DFT results

Li2MnH4 (Cmmm)
functional: r2SCAN
total magnetic moment per atom: 0.0 μB per atom

Ca3Al2Ge2 (Immm)
functional: r2SCAN
volume per atom: 25 Å3/atom

orthorhombic Co<sub>2</sub>MnSi (No. 44)
functional: r2SCAN
volume per atom: 11 Å3/atom
experimental value: Co2MnSi (Fm-3m): volume = 11.09 Å³/atom (diffraction)

zinc-blende mercuric selenide (No. 216)
functional: G₀W₀@HSE06 with spin-orbit coupling
E<sub>inv</sub> (G0W0, negative for inverted bands): -0.32 eV
classification margin from one-shot GW: 0.32 eV

trigonal Sr<sub>2</sub>Mg(CO<sub>3</sub>)<sub>3</sub> (No. 159), (0001) slab
functional: r2SCAN
remark: perhaps lowered by a distortion
surface energy: 0.7 J m-2

rhombohedral MnTiO<sub>3</sub> (manganese(II) titanate) (No. 161)
functional: r2SCAN+U
largest local moment: 4.16 μB
saturation magnetization: 0.00 T
energy of the lowest non-ferromagnetic order relative to the ferromagnetic state: -22 meV per magnetic atom
experimental value: ordered moment = 3.9 μB (for Mn, 2 K, neutron diffraction)

Hg3ZnS4 (P-43m)
functional: r2SCAN+rVV10
compression modulus: 66 GPa

orthorhombic Y<sub>2</sub>MnS<sub>4</sub> (No. 36)
functional: HSE06
calculated direct band gap: 2.24 eV
calculated band gap with SOC: 2.06 eV

tetragonal PbSnTe<sub>2</sub> (No. 123)
functional: r2SCAN+rVV10
enthalpy of formation: -0.4 eV/atom

tetragonal ZrMn<sub>4</sub>Ni<sub>15</sub> (No. 123), (001) slab
functional: r2SCAN
surface energy: 2.2 J m-2

Pt2Sc2O7 (Fd-3m)
functional: the RPA on the bulk modulus (on r2SCAN's orbitals)
RPA bulk modulus: 229 GPa

tetragonal Zr<sub>2</sub>Si (dizirconium silicide) (No. 140), (211) slab
functional: r2SCAN
surface energy: 2.1 J m-2

tetragonal CrGeO<sub>4</sub> (No. 109)
functional: r2SCAN+U
largest local moment: 1.84 μB
saturation magnetization: 0.41 T
magnitude of the spin polarisation P at the Fermi energy: 100 %
energy of the lowest non-ferromagnetic order relative to the ferromagnetic state: 30 meV per magnetic atom

orthorhombic ordered Hf<sub>0.5</sub>Ti<sub>0.5</sub>O<sub>2</sub> (No. 65)
functional: r2SCAN
enthalpy of formation: -3.5 eV/atom
experimental value: HfTiO4 (orthorhombic alpha-PbO2 type, disordered, Pbcn): formation enthalpy = -2034 kJ/mol (powder, 298 K, oxide-melt solution calorimetry with tabulated oxide enthalpies)

ZrAl4C4 (P-3m1)
functional: r2SCAN
compression modulus: 185 GPa

rhombohedral TlAl(CO<sub>3</sub>)<sub>2</sub> (No. 148), (0001) slab
functional: r2SCAN
ionization potential (IP): 6.0 eV